First-principles data

r2SCAN predicts that Y$_5$PtAu$_4$ in P4/mmm has a Fermi-level DOS including spin-orbit effects of 0.50 per eV per atom. r2SCAN+rVV10 gives B$_2$S$_3$ (boron sulfide) in R-3c a valence-band separation E$_{v1}$ − E$_{v2}$ of 0.00 eV. r2SCAN+rVV10 predicts that ordered NaInSe$_{1.5}$S$_{0.5}$ in C2 has a centroid of the occupied S 3p PDOS (E$_{VBM}$ = 0) of -1.79 eV. r2SCAN predicts that BaIrAs$_2$ in Cmcm has a Ba 5d contribution to N(E$_F$) in states per eV per Ba atom of 0.21, an Ir 5d contribution to N(E$_F$) in states per eV per Ir atom of 0.44, an As 4s contribution to N(E$_F$) in states per eV per As atom of 0.023 and an As 4p contribution to N(E$_F$) in states per eV per As atom of 0.30. r2SCAN predicts that Ca3Ge5 in Cmcm has a formation energy from the elements of -0.54 eV/atom. r2SCAN shifted to the HSE06 gap+SOC predicts that K2ZrI6 in R-3 has an ordinary index n$_o$ at 589 nm (E ⊥ c) of 2.35 and a c-axis refractive index at 589 nm of 2.42. r2SCAN+U+rVV10 shifted to the HSE06 gap gives Rb$_2$CoMnBr$_6$ in P-1 a photon energy at which the direct absorption coefficient reaches 1 μm⁻¹ of 3.57 eV, a calculated absorption onset energy minus bandgap of 0.25 eV, a photon energy at which the direct absorption coefficient reaches 10 μm⁻¹ of 3.97 eV, a 589 nm absorption coefficient due to k-conserving transitions of 0.00 per μm and a η$_{max}$ of an ideal 0.5 μm thick solar cell (direct transitions only) of 1.0 %. r2SCAN gives La$_4$CuAl$_3$O$_{12}$ in Im-3m an average volume per atom of 11.0 Å³ per atom. r2SCAN gives Na$_4$Ru(NO$_2$)$_6$·H$_2$O in C2/c an average volume per atom of 11.7 Å³ per atom. As measured, it has a volume of 11.95 Å³/atom (293 K, diffraction). r2SCAN+rVV10 predicts that Mg(SH)I in P6$_3$mc has an electron effective mass in the ab plane of 0.53 m_0 and an effective electron mass in the c direction of 0.42 m_0. r2SCAN predicts that Y$_5$AlSe$_4$ in I4/m has a rigidity modulus of 45.2 GPa, a Young's modulus of elasticity of 112 GPa, a Poisson's ratio σ of 0.24, a ρ$_{calc}$ of 5.28 g/cm³, a K of 72.3 GPa and an elastic anisotropy index Aᵁ of 1.0. r2SCAN predicts that Rh$_2$HfGa in P4/mmm has an unscreened Drude ħω_p of 4.39 eV, a minimum unscreened plasma energy over polarizations of 2.82 eV, a lowest plasmon excitation energy of 17.10 eV, an α$_s$ (opaque sample) of 50 %, a visible transmittance T$_{vis}$ at a film thickness of 10 nm of 23 % and a hyperbolic spectral bandwidth Δ(ħω) of 0.00 eV.